Ca4P2BrCl (#82) by MACE-MPA-0 (machine-learned potential) -> bulk modulus B 23 GPa
4H-SiC (P63mc), started as P63mc (form 2) by r2SCAN meta-GGA -> volume 10 Å³/atom [measured: SiC (27-layer polytype, R3m): volume 10.34 Å³/atom (diffraction)]
Cr2VNb2N5 (#2), P-1-type ordering by MACE-MPA-0 (machine-learned potential) -> bulk modulus B 240 GPa
SrCa5Pt3Li3 (#8), under an applied pressure of 1 GPa by r2SCAN meta-GGA -> maximum distance from Li to its first-shell neighbors 2.464 Å, (V − V_0)/V_0 -4.023 %
rocksalt GaTe (#225), uniaxial strain ε = -0.75% along [001] by HSE06 hybrid DFT -> average DOS within approximately ±0.2 eV of the Fermi level 0.391 states/eV per atom, average band velocity magnitude at E_F 11.50 10⁵ m/s, energy difference ΔE with respect to the unstrained lattice -0.231 meV/atom, uniaxial stress σ (positive in tension) 0.204 GPa
C8H24Al2N2 (#14) by HSE06+D3 (remark: doubtful: two programs disagree under rVV10) -> volume 9 Å³/atom [measured: volume 9.71 Å³/atom (293 K, diffraction)]
Cd7Al (#225) by HSE06 hybrid DFT -> bulk modulus B 52 GPa
CoFeBi2O8 (#65), under an applied pressure of 3 GPa by r2SCAN meta-GGA (remark: doubtful: two programs disagree under PBEsol) -> reflectivity R(λ = 589 nm) 30.34 %, extinction coefficient at 589 nm 1.354
PtCo5 (#189) by BEEF-vdW -> average DOS within approximately ±0.2 eV of the Fermi level 0.806 states/eV per atom, spin polarization around the Fermi energy -67.94 %, maximum local spin moment 1.703 μB, orbital moment m_orb of the most strongly magnetic element 0.070 μB
VPt2Ge (#139), at the lattice parameters of VNi2Ge by PBEsol+DMFT -> largest paramagnetic-state d-shell local moment at long times 1.296 μB, largest instantaneous d-electron local moment 2.140 μB
Te3As4 (R-3m), +1.5% uniaxial strain along [0001] by r²SCAN+D3(BJ) -> cell length a 3.956 Å, c-axis length 80.67 Å, ρ 6.221 g/cm³, average nearest-neighbor distance 2.763 Å, distance from arsenic to the closest atom in its first coordination shell 2.591 Å, maximum distance from As to its first-shell neighbors 2.962 Å
C12H10Cl2HgN2O4 (#2), under an applied pressure of 0.5 GPa by HSE06+D3 -> maximum distance from N to its first-shell neighbors 1.333 Å, (V − V_0)/V_0 -4.176 %